Task: estimate the r²SCAN result for Cs2C2 [P-62m].
Answer: average volume per atom 32 Å^3/atom

Q: What does r²SCAN give for Mn6SiB2 [P-6]?
A: The average volume per atom is 10 Å^3/atom.

Task: estimate the r²SCAN result for MnFe4Ga3 [I4/mmm].
Answer: average volume per atom 13 Å^3/atom

Q: What does r²SCAN+rVV10 give for Cu2RuS3 [Cc]?
A: The average volume per atom is 17 Å^3/atom.

Q: What does r²SCAN give for Ta3Si [Pnma]?
A: The average volume per atom is 17 Å^3/atom.

Q: What does r²SCAN give for PmUSn3 [Pmma]?
A: The average volume per atom is 28 Å^3/atom.

Q: What does r²SCAN give for MnFe2S4 [Pmn21]?
A: The average volume per atom is 21 Å^3/atom.

Task: estimate the r²SCAN+rVV10 result for W2Au3P5 [R-3m].
Answer: average volume per atom 17 Å^3/atom

Task: estimate the r²SCAN result for Ta3N4 [P2_1/m].
Answer: average volume per atom 10 Å^3/atom

Q: What does r²SCAN+rVV10 give for Ti4Te5 [C2/c]?
A: The average volume per atom is 24 Å^3/atom.

Q: What does r²SCAN+rVV10 give for SnSiF [P2/c]?
A: The average volume per atom is 21 Å^3/atom.

Q: What does r²SCAN give for RuB3 [P-3m1]?
A: The average volume per atom is 8 Å^3/atom.

Q: What does r²SCAN give for Cs2HgSn [Cmcm]?
A: The average volume per atom is 47 Å^3/atom.

Q: What does r²SCAN give for Y2MoO5 [C2/m]?
A: The average volume per atom is 13 Å^3/atom.

Q: What does r²SCAN+U give for Ba4Mo2TcO12 [R-3m]?
A: The average volume per atom is 15 Å^3/atom.

Task: estimate the r²SCAN result for Ce3EuErN5 [P-1].
Answer: average volume per atom 16 Å^3/atom

Task: estimate the r²SCAN result for Ba2InF7 [P212121].
Answer: average volume per atom 16 Å^3/atom

Task: estimate the r²SCAN result for Ba3YInSb4 [P2_1/m].
Answer: average volume per atom 38 Å^3/atom

Task: estimate the r²SCAN result for MgTaO3 [P-1] (no spin).
Answer: average volume per atom 11 Å^3/atom

Task: estimate the r²SCAN result for RbK3Na2Al2H12 [P-4m2].
Answer: average volume per atom 13 Å^3/atom

Task: estimate the r²SCAN result for HfV2 [I4_1/amd] (no spin).
Answer: average volume per atom 16 Å^3/atom
Measurements on HfV2 (Fd-3m) find a volume of 16.87 Å³/atom (diffraction).

Q: What does r²SCAN+U give for MnTe6O13 [R-3]?
A: The average volume per atom is 15 Å^3/atom.
Experimentally, MnTe6O13 (R-3) has a volume of 14.57 Å³/atom (298 K, diffraction).

Task: estimate the r²SCAN result for BaZnPtTe3 [P4/nmm].
Answer: average volume per atom 31 Å^3/atom

Q: What does r²SCAN+U give for CaMnO(SeO3) [Pnma]?
A: The average volume per atom is 15 Å^3/atom.